Within r²SCAN+rVV10, P1 S3 Sb1 in #14 is found to have a shear modulus of 14 GPa and an E of 33 GPa.
Within r²SCAN+rVV10, against HSE06's band edges, Sb at the Te position (Sb$_\text{Te}$) in In1 Li1 Mg3 Se4 Te1 in #1 is found to have a donor level below the CBM of 1.98 eV, an acceptor ionization energy of 1.34 eV, a deepest defect level measured from the nearest band edge of 1.34 eV, an acceptor-related photoluminescence band maximum ħω_max of 1.17 eV and a defect capture barrier E$_{b}$ (classical) of 0.74 eV.
K1 P1 Zn1 in #194 was studied in the study of doping limits (r²SCAN, against HSE06's band edges), where its p-type doping limit above the VBM equals -0.76 eV and its n-type dopability limit below the conduction-band minimum (CBM) equals -0.38 eV.
Within DFT (r2SCAN), Cu1 Ni1 Te1 in #129 is found to have a total magnetic moment per atom of 0.00 Bohr magnetons per atom.
Within DFT (r2SCAN), the (101) surface of ZrAl2Si in I4/mmm is found to have a γ$_{surf}$ of 1.38 J/m^2.
Within DFT (r2SCAN), Zr6ZnN in P-1 is found to have a bulk elastic modulus of 107 GPa.
Within DFT (r2SCAN), O5 Rb1 Sc3 in #155 is found to have an average surface energy of the equilibrium crystal shape of 0.78 J/m^2, a percentage area of the main crystallographic form in the equilibrium habit of 55 %, a Wulff shape flatness of 2.41, an elongation ratio of the Wulff shape of 1, a Wadell sphericity of the Wulff polyhedron of 0.80 and an energy of formation of a 5 nm nanocrystal of -3.309 eV/atom.
Within hybrid DFT (HSE06), Mg39 O40 Pb1 in #12 is found to have a calculated band gap E$_{g}$ of 4.10 eV.
Within DFT (r2SCAN), the (10-1) surface of Na3Sr2CaIn3O9 in C2 is found to have a γ$_{surf}$ of 0.69 J/m^2.
A neutral O vacancy in RbBa3Ir6O19 in P21 (O-rich) was studied in DFT (r2SCAN), where its energy of formation equals 0.29 eV.
Within hybrid DFT (HSE06), B1 P1 in #186 is found to have a calculated band gap E$_{g}$ of 2.06 eV. When B1 P1 (F-43m) is measured, the band gap is 2.2 eV (powder, optical spectroscopy).
Ru1 Te2 Zr1 in #53 was studied in DFT (r2SCAN), where its cell volume per atom equals 26.3 A^3/atom.
Na1 Pd3 Si2 in #74 was studied in DFT (r2SCAN), where its bulk elastic modulus equals 120 GPa.
PbAl2O4 in Cmcm was studied in DFT (r2SCAN), where its shear modulus equals 42 GPa and its E equals 110 GPa.
As2 Ca5 Se6 Sr2 Zn2 in #156 was studied in r²SCAN+rVV10, where its calculated band gap E$_{g}$ equals 0.00 eV.
Within DFT (r2SCAN), Ca1 Sb2 Zr1 in #164 is found to have an average energy of a set of vacancies of 2.31 eV.
Within r²SCAN+rVV10, the (001) surface of Ag2HgSnTe2Se2 in C2 is found to have a γ$_{surf}$ of 0.36 J/m^2.
The (111) surface of InTaO3 in Fd-3m was studied in DFT (r2SCAN), where its γ$_{surf}$ equals 1.03 J/m^2.
Within DFT (r2SCAN), B2AsP in Pna21 is found to have a bulk elastic modulus of 155 GPa.
Within r²SCAN+rVV10, Cs1 Hf6 Sc16 Te36 in #10 is found to have a cell volume per atom of 33.3 A^3/atom.
Bi1 O12 Tb7 in #54 was studied in hybrid DFT (HSE06), where its E$_{form}$ equals -3.35 eV/atom.
Within the study of adsorption in HSE06+D4 (starting from r²SCAN+rVV10's structures), the Ge6 Sb1 Sc2 Te12 Y1(110) surface in #12 (slab: large) is found to have an E$_{ads}$ of CO (HSE06+D4) of -0.83 eV.
As2 O7 Pb2 in #5 was studied in G0W0 with spin-orbit coupling, where its calculated band gap E$_{g}$ equals 4.22 eV.
Ca1 N2 Sn1 in #33 was studied in hybrid DFT (HSE06), where its E$_{form}$ equals -0.42 eV/atom.
the ordered BaGe$_{0.5}$Si$_{0.5}$(001) surface in #38 was studied in r²SCAN+rVV10, where its γ$_{surf}$ equals 0.40 J/m^2.
Within hybrid DFT (HSE06), O4 Th1 Zr1 in #15 is found to have a calculated band gap E$_{g}$ of 5.99 eV.
Cu4 Nb6 Rb12 Te24 Zn1 in #5 was studied in r²SCAN+rVV10, where its E$_{form}$ equals -0.76 eV/atom.
BiSc3(BO3)4 in R-3 was studied in hybrid DFT (HSE06), where its calculated band gap E$_{g}$ equals 5.21 eV.
Within DFT (r2SCAN), N4 Rb1 Ti3 in #14 is found to have a calculated band gap E$_{g}$ of 0.00 eV.
dolomite CaMg(CO3)2 in R-3 was studied in hybrid DFT (HSE06), where its calculated minimum direct band gap equals 7.68 eV.
Within r²SCAN+rVV10, Bi4 K2 Se2 Y5 in #166 is found to have a total magnetic moment per atom of 0.00 Bohr magnetons per atom.
Within DFT (r2SCAN), Li3 Zn29 Zr16 in #155 is found to have a shear modulus of 67 GPa and an E of 166 GPa.